Computed values

Q: What does DFT-HSE06 give for orthorhombic barium titanate (BaTiO₃) (C222₁, no. 20)?
A: The calculated least direct gap is 3.65 eV.
Experiment gives BaTiO3 (tetragonal, P4mm) a smallest direct gap of 3.05 eV (single crystal, 298 K, from k^2 extrapolation, optical absorption edge).

Q: What does r²SCAN+rVV10 give for monoclinic potassium tetrabromozincate (K₂ZnBr₄) (P2₁, no. 4)?
A: The calculated least direct gap is 4.35 eV.

Q: What does DFT-HSE06 give for tetragonal RaB₂C₂ (I4/mcm, no. 140)?
A: The calculated least direct gap is 0.90 eV.

Task: estimate the DFT-HSE06 result for tetragonal Tl₄SnTe₃ (I4/mcm, no. 140).
Answer: calculated least direct gap 0.23 eV

Task: estimate the DFT-HSE06 result for monoclinic Nb₉O₂₁(PO₄) (C2, no. 5).
Answer: calculated least direct gap 3.89 eV

Q: What does DFT-HSE06 give for LiSrN (P42/mmc)?
A: The calculated least direct gap is 1.77 eV.

Task: estimate the DFT-HSE06 result for cubic K₃AgF₄ (Pm-3m, no. 221).
Answer: calculated least direct gap 5.52 eV

Q: What does DFT-HSE06 give for monoclinic Ga₂GeI₈ (C2/m, no. 12)?
A: The calculated least direct gap is 2.61 eV.

Q: What does r²SCAN+rVV10 give for hexagonal europium(III) chloride?
A: The calculated least direct gap is 0.13 eV.

Task: estimate the DFT-HSE06 result for SbAsF6 (Pm).
Answer: calculated least direct gap 6.62 eV and calculated band gap with spin-orbit coupling 6.14 eV

Q: What does DFT-HSE06 give for rhombohedral silver antimony selenide (AgSbSe₂) (R-3m, no. 166)?
A: The calculated least direct gap is 1.04 eV, the density is 6.74 g/cm³ and the energy above competing phases is 54 meV/atom.
In the lab, AgSbSe2 (R-3m) shows a density of 6.6 g/cm³ (rhombohedral).

Q: What does DFT-HSE06 give for orthorhombic Ba₃NbAs₃Se (Pnma, no. 62)?
A: The calculated least direct gap is 1.55 eV.

Q: What does DFT-HSE06 give for BiCdO2I (Cmcm)?
A: The calculated least direct gap is 2.77 eV.
In the lab, BiCdO2I (alloy, I4/mmm) shows a band gap of 2.52 eV (nanostructure, optical absorption edge).

Q: What does DFT-HSE06 give for AuAsSe (Pca21)?
A: The calculated least direct gap is 0.97 eV.

Q: What does DFT-HSE06 give for rhombohedral silver cyanide (AgCN) (R3m, no. 160)?
A: The calculated least direct gap is 4.92 eV.

Q: What does r²SCAN+rVV10 give for Y2CF2 (R-3m)?
A: The calculated least direct gap is 1.42 eV.